Computed values

formula & space group & system & lab value & theory & remark & result \\
\hline
ZrSnS2Se2 & P2/m & P substituting for Se, 25% P & - & r²SCAN+rVV10 & doubtful & density of states within about 0.4 eV of the Fermi energy 0.320 states/eV per atom \\
BN & Fmm2 & 2D slab, layer number N = 1 & - & rev-vdW-DF2 & - & average nearest-neighbor distance ⟨dNN⟩ 1.450 Å; thickness between the outermost atoms 0.000 Å; cell length a 2.511 Å \\
CuInSSe & P3m1 & - & - & DFT (PBE) & - & density of states within about 0.2 eV of the Fermi energy 0.171 states/eV per atom; mean magnitude of the group velocity on the Fermi surface 2.679 10⁵ m/s \\
Al4In4Te2Se3S3 & P3m1 & - & - & PBE+D3(BJ)+SOC & - & volume 27 A^3/atom \\
ThSc3 & Pm-3m & - & - & r2SCAN meta-GGA & - & volume 27 A^3/atom \\
InGaS3 & R32 & - & - & DFT (PBE) & - & volume 21 A^3/atom \\
GeSe & - & Sb_Se center in a sheet, at an equibiaxial in-plane strain of -1%, 1 of every 16 replaced & - & HSE03 & doubtful & IP 5.4 eV \\
TaSnSe4 & P2/m & - & - & optB88-vdW & - & density of states within about 0.2 eV of the Fermi energy 0.448 states/eV per atom \\
YTaO4(100) surface & I-4m2 & 6.0 Å thick layer & - & revPBE & - & EA 3.6 eV \\
CsCl-type RuSi & Pm-3m & Sn_Si center, sublattice concentration 1/16 & - & DFT (PBE) & - & ΔE_sub 2.2 eV \\
rock-salt TiN(110) surface & Fm-3m & 10.5 Å thick layer & - & DFT (PBEsol) & doubtful: it includes the strain energy of another functional's geometry & surface energy γ 3.0 J m-2 \\
CoPd & P-6m2 & - & CoPd (phase not stated): saturation moment per atom 1.16 μB & DFT (PBE) & - & magnetic moment per atom 1.1 Bohr magnetons per atom \\
TiSi5C6 & P3m1 & P_Si center (site 1 of 5), 20% P doping & - & DFT (PBE) & - & theoretical widest gap in the density of states around EF 0.527 eV; theoretical energy gap between occupied and unoccupied states 0.000 eV \\
Mo4MnPtNi2 & P4/mmm & - & - & DFT (PBEsol) & - & cell length a 3.734 Å; lattice constant c 7.628 Å; mass density 11.73 g/cm3; average nearest-neighbor distance ⟨dNN⟩ 2.602 Å; average nearest-neighbor distance around Mn (CN = 12) 2.606 Å \\
Rb2PdC2 & P-3m1 & (11-20) surface, 5.5 Å film & - & DFT (PBE) & - & surface energy γ 0.2 J m-2 \\
ZrVC2 & R-3m & - & - & r2SCAN meta-GGA & - & cell length a 3.141 Å; lattice constant c 15.32 Å \\
BaSn3 & P63/mmc & - & - & DFT-LDA & - & density of states within about 0.4 eV of the Fermi energy 0.458 states/eV per atom \\
Cd5ZnO6 & P-3m1 & - & Cd5ZnO6 (alloy, Fm-3m): optical gap 2.88 eV (film, optical absorption) & HSE03 & - & theoretical widest gap in the density of states around EF 0.797 eV; theoretical energy gap between occupied and unoccupied states 0.797 eV \\
monoclinic Li2CO3(001) surface & - & 8.7 Å thick layer & - & DFT (PBEsol) & - & EA 0.7 eV \\
PtPdSi & I-4m2 & neutral Pd-on-Si antisite, 24-atom cell & - & DFT (PBEsol) & - & mean radial shift ⟨Δr⟩ of the defect's first neighbours (negative if inward) 0.111 Å; maximum host-atom displacement 0.113 Å \\
ZnCdSe2(11-20) surface & R3m & 4.1 Å thick layer & bulk ZnCdSe2 (alloy, F-43m): band gap 2.1 eV (experimental value quoted from Adachi's 2009 compilation) & HSE06@PBE & - & theoretical min. direct gap 3.004 eV \\
ZrSi2(001) surface & Fddd & 6.7 Å thick layer & - & DFT (PBEsol) & - & surface energy γ 1.9 J m-2 \\
SrHBr & P4/nmm & neutral Br vacancy, 24-atom cell & - & r2SCAN meta-GGA & - & net μ_spin per cell 0.999 Bohr magnetons; largest local magnetic moment (spin contribution) 0.027 Bohr magnetons \\
B6P & R-3m & V_B⁰ center (next to 6 B), 28-atom supercell, P-rich conditions & - & DFT-LDA & doubtful: it includes the strain energy of another functional's geometry & formation energy 4.7 eV \\
Fe3Co2Al & P4/mmm & - & - & DFT (PBEsol) & - & isotropic aggregate VS 3.123 km s⁻¹; elastic-constant Debye temperature TD 466.2 K \\
columbite TiO2(001) surface & - & 4.9 Å thick layer & TiO2 (rutile, P42/mnm): mean surface energy 2.2 J/m² (calorimetry) & DFT (PBE) & - & surface energy γ 0.8 J m-2 \\
Al5GaTe3Se3 & - & 2D slab & - & DFT (PBEsol) & doubtful & EA 3.6 eV \\
δ-NbNi3(100) surface & - & 8.5 Å thick layer & - & DFT (PBE) & - & average nearest-neighbor distance ⟨dNN⟩ 2.515 Å; film thickness (nucleus to nucleus) 6.352 Å; shortest interatomic distance 2.453 Å \\
GeBiSbTe4 & P21/m & 2D slab, number of layers: 2 & - & rev-vdW-DF2 & - & IP 4.9 eV \\
NbCr2Ga & Ama2 & - & - & DFT (PBEsol) & - & density of states within about 0.4 eV of the Fermi energy 0.878 states/eV per atom \\
TaNbAs3P & Cm & - & - & DFT-LDA & doubtful: it includes the strain energy of another functional's geometry & ΔHf -0.6 eV/atom \\
NiAs-type VP & P63/mmc & - & volume 13.62 Å³/atom (diffraction) & DFT (PBEsol) & - & volume 13 A^3/atom \\